| Crystal | Space group | Case | Method | Remark | Result | measured |
|---|---|---|---|---|---|---|
| wurtzite indium(III) phosphide | P6₃mc | - | PET-OMAD-S (machine-learned potential) | - | Hill-averaged shear modulus GH 29.91 GPa; isotropic Young's modulus in the Voigt–Reuss–Hill (VRH) scheme 77.56 GPa; relative energy vs. the sphalerite-type polymorph 3.19 meV/atom; polycrystalline Poisson's ratio ν (Hill average) 0.297; estimated Vickers hardness (empirical correlation) 4.516 GPa; longitudinal sound speed in the polycrystalline material 4.661 km/s | InP (F-43m): Young's modulus = 89 GPa, Poisson's ratio = 0.36; InP (sphalerite, F-43m): Vickers hardness = 435 kgf/mm², or 4.27 GPa (square pyramid, H50 load); InP (zincblende, F-43m): shear modulus = 36.5 GPa (isotropic polycrystal average), longitudinal speed of sound = 5.13 km/s (300 K) |
| rhombohedral Bi₂FeAlO₆ | R3 | +1.6% biaxial strain in the (11-20) plane | revTPSS | - | largest local spin magnetic moment μ_spin 3.986 μB | - |
| rhombohedral KTiPI | R3m | - | DFT-PBEsol | - | formation enthalpy -0.80 eV per atom | - |
| hexagonal ordered VSe₀.₅S₀.₅ | P6̄m2 | - | DFT-PBE | - | volume 14.6 Å³ per atom | - |
| Pd3NiGe4 | Pm | at 5 GPa | RPBE | - | density of states within about 0.2 eV of the Fermi energy 0.298 states/eV per atom | - |
| trigonal NiCo₂Si₆ | P3̄m1 | - | DFT (r2SCAN) | - | volume 12.6 Å³ per atom | - |
| wurtzite AlN | P63mc | - | MEAM (force field) | - | Hill-averaged shear modulus GH 70.18 GPa; isotropic Young's modulus in the Voigt–Reuss–Hill (VRH) scheme 191.6 GPa; single-crystal elastic constant C11 328.1 GPa; single-crystal elastic constant C12 202.7 GPa; single-crystal elastic constant C13 176.5 GPa; single-crystal elastic constant C33 358.5 GPa | shear modulus = 126 GPa (ceramic, hot-pressed), Young's modulus = 320 GPa (ceramic, hot isostatically pressed), C11 = 410 GPa (wurtzite, 300 K), C12 = 140 GPa (wurtzite, 300 K), C13 = 99 GPa, C33 = 390 GPa (wurtzite, 300 K) |
| tetragonal Cs₂AgBiBr₆ (CABB) | P4/mmm | +4.5% uniaxial strain along [100], other dimensions held | DFT-PBE | - | calculated energy band gap 0.00 eV | unstrained Cs2AgBiBr6 (cubic double perovskite, Fm-3m): band gap = 2.12 eV (single crystal, 300 K, UV-visible absorption) |
| GaAlNP | R3m | - | DFT (r2SCAN) | without LO-TO splitting | highest phonon wavenumber at q = 0 (without LO–TO splitting) 560 cm^-1 | - |
| trigonal Na₂ZnSiSe₄ | P3̄m1 | - | DFT (LDA) | doubtful | density of states within about 0.2 eV of the Fermi energy 0.454 states/eV per atom | - |
| tetragonal SiWO₅ | I4mm | at 3 GPa | DFT (r2SCAN) | - | calculated energy band gap 2.13 eV | - |
| Pb2CaMoO6 | Fm-3m | - | SCAN | - | volume 14.0 Å³ per atom | - |